First-principles data

When indium vanadium oxide (InVO<sub>4</sub>) (Cmmm) is calculated with GGA-PBEsol, the mean atomic volume is 11.2 Å³ per atom. In experiments on InVO4 (Cmcm), the volume is 13.53 Å³/atom (diffraction).
We ran HSE on Nd2CuO4 (I4/mmm) (+0.75% biaxial strain in the (001) plane) and found that its magnetic moment per atom is 0.79 μ_B/atom.
We ran LAK on lead titanium tin oxide (Pb<sub>2</sub>TiSnO<sub>6</sub>) (Fm-3m) and found that its computed lowest direct band-gap energy E<sub>dir</sub> is 3.352 eV.
We ran PET-MAD-S 1.6 (machine-learned potential) on ReSTe (F-43m) and found that its polycrystalline longitudinal sound velocity is 3.862 km/s, its polycrystalline transverse sound velocity is 2.149 km/s and its Debye temperature from elastic wave velocities is 257.0 K.
When FeSc2NaO6 (R-3) is calculated with r²SCAN, the enthalpy of formation is -2.56 eV per atom.
When CdGeSb2Se5 (P3m1) is calculated with rev-vdW-DF2 (remark: doubtful: the gap is so narrow that the bands may be inverted), the m<sub>e</sub>* is 0.15 m₀.
When beta-CrPO4 (Cmcm) (+1.5% biaxial strain in the (001) plane) is calculated with r²SCAN (remark: not the ground state), the computed band gap E<sub>g</sub> is 1.66 eV.
We ran GGA-PBE on wurtzite HgTe (P6<sub>3</sub>mc) and found that its shear modulus (VRH average) is 12.79 GPa, its VRH-averaged elastic modulus E is 34.08 GPa, its elastic modulus C<sub>11</sub> is 52.31 GPa, its elastic modulus C<sub>12</sub> is 28.07 GPa, its elastic modulus C<sub>13</sub> is 20.47 GPa and its elastic modulus C<sub>33</sub> is 61.86 GPa. In the lab, HgTe (F-43m) shows a shear modulus of 14.6 GPa (290 K, Hill average from single-crystal stiffnesses) and a Young's modulus of 39.4 GPa (290 K, Hill average from single-crystal stiffnesses).
We ran rVV10 on indium oxide (In<sub>2</sub>O) (Pn-3m) and found that its mean atomic volume is 22.9 Å³ per atom.
When CdI2-type Cl<sub>2</sub>V (P-3m1) is calculated with GGA-PBEsol (remark: not the ground state), the magnetic moment per atom is 1.00 μ_B/atom.
When C<sub>2</sub>CrN<sub>3</sub>Zr<sub>4</sub> (I4/mmm) (at the lattice parameters of Zr<sub>4</sub>TiC<sub>2</sub>N<sub>3</sub>) is calculated with r²SCAN (remark: doubtful: two programs disagree under PBEsol), the DOS near E<sub>F</sub> (about ±0.2 eV) is 0.244 states/eV per atom and the highest spin magnetic moment among all atomic sites is 3.058 Bohr magnetons.
When As<sub>5</sub>GaIn<sub>5</sub>N (Cm) is calculated with r²SCAN, the computed band gap E<sub>g</sub> is 0.00 eV.
We ran PET-OMAD-S (machine-learned potential) on PbSeSnTe (P4/mmm) ([001] axis strained uniaxially by +1.5%) and found that its mean atomic volume is 30.5 Å³ per atom.
When Ge<sub>3</sub>S<sub>2</sub>Se<sub>2</sub>Sn (Pm) is calculated with rVV10, the enthalpy of formation is -0.39 eV per atom.
We ran PET-OMat-S (machine-learned potential) on ruthenium cobalt iridium silicide (RuCo<sub>2</sub>IrSi<sub>8</sub>) (R3m) and found that its elastic modulus C<sub>44</sub> is 56.61 GPa.
We ran DFT-LDA on cobalt platinum ruthenium silicide (Co<sub>2</sub>Pt<sub>5</sub>RuSi<sub>8</sub>) (Cm) and found that its DOS near E<sub>F</sub> (about ±0.4 eV) is 0.247 states/eV per atom.
We ran r²SCAN on calcium zinc antimonide (CaZn<sub>2</sub>Sb<sub>2</sub>) (P-3m1) (P = 0.5 GPa) and found that its mean atomic volume is 25.3 Å³ per atom. As measured, CaZn2Sb2 (P-3m1) at ambient pressure has a volume of 25.50 Å³/atom (diffraction).
We ran PET-MAD-S 1.6+D3(BJ) (machine-learned potential) on cubic double perovskite Ba<sub>2</sub>NbO<sub>6</sub>Y (-0.5% (111) biaxial strain) and found that its lowest ω<sub>opt</sub>(Γ) (< 0 if imaginary) is -91.91 cm⁻¹.
We ran rSCAN on mercury oxide (Hg<sub>2</sub>O) (Pn-3m) (remark: doubtful) and found that its DOS near E<sub>F</sub> (about ±0.2 eV) is 0.227 states/eV per atom.
We ran SevenNet-l3i5 (machine-learned potential) on Hg4CI4 (I4/mmm) and found that its enthalpy of formation is 0.39 eV per atom.
We ran PET-OMAD-S (machine-learned potential) on PbSSnTe (R3m) (P = 2 GPa) and found that its lowest ω<sub>opt</sub>(Γ) (< 0 if imaginary) is 63.57 cm⁻¹.
When 1T-HfS<sub>2</sub> (P-3m1) (-0.5% (0001) biaxial strain) is calculated with PBE0, the computed band gap E<sub>g</sub> is 2.32 eV. In the lab, unstrained HfS2 (P-3m1) shows a band gap of 1.96 eV (indirect).
When magnesium iron oxide (MgFeO<sub>3</sub>) (R-3) is calculated with GGA-PBE, the spin polarization ratio near the Fermi energy is -100 % and the highest spin magnetic moment among all atomic sites is 1.609 Bohr magnetons.
We ran r²SCAN on NiPtGeSi (Pmn21) (on the lattice of IrPtGeSi) and found that its mean NN distance is 2.412 Å and its mean distance between the nickel site and the 10 closest atoms is 2.681 Å.